Simulation summary

Cr₂CdS₄ thiospinel
functional: r2SCAN+rVV10
magnetic moment per atom: 0.86 μB/atom
lab value: saturation moment per atom = 0.8286 μB (single crystal, 4.5 K, SQUID magnetometry at 1 T)

NiFe (space group P6̄m2), (112̄0) facet, film 6.3 angstroms in thickness
functional: PBE
magnetic moment per atom: 1.76 μB/atom

face-centered cubic Ni, (111) facet, film 8.0 angstroms in thickness
functional: PBEsol
magnetic moment per atom: 0.63 μB/atom

VTiHf₂O₈ (space group P1̄)
functional: PBEsol
magnetic moment per atom: 0.08 μB/atom

SnMn₃ (space group P6₃/mmc), (0001) facet, film 8.6 angstroms in thickness
functional: r2SCAN
magnetic moment per atom: 2.57 μB/atom

marcasite-type CrSb₂, (010) facet, film 3.4 angstroms in thickness
functional: PBE
remark: not the ground state
magnetic moment per atom: 1.36 μB/atom

TaVTe₄ (space group P2/m), 2D form, 2 layers thick
functional: PBE
magnetic moment per atom: 0.25 μB/atom

trirutile Ta₂CoO₆, (001) facet, film 9.0 angstroms in thickness
functional: r2SCAN
magnetic moment per atom: 0.33 μB/atom

FeNi6 (space group C2/m), (100) surface, 4.1 Å film
functional: LDA
magnetic moment per atom: 1.06 μB/atom

Au₃Ti (space group I4/mmm), (100) facet, film 8.5 angstroms in thickness
functional: PBE
magnetic moment per atom: 0.08 μB/atom

FeMnKAs₂ (space group Cmme)
functional: PBE
magnetic moment per atom: 0.58 μB/atom

NiAl2O4 (space group Fd-3m)
functional: revPBE
magnetic moment per atom: 0.29 μB/atom

Heusler Co₂MnSi
functional: r2SCAN+rVV10
magnetic moment per atom: 1.25 μB/atom
lab value: saturation moment per atom = 1.27 μB

CuNiCo₂ (space group I4/mmm), (100) facet, film 6.9 angstroms in thickness
functional: WC
magnetic moment per atom: 1.03 μB/atom

KCrS2 (space group R-3m), (11-20) surface, 5.4 Å film
functional: PBE
magnetic moment per atom: 0.58 μB/atom

VBiP₂Br₂ (space group Pm), 2D form, 1-layer-thick film
functional: LDA
magnetic moment per atom: 0.00 μB/atom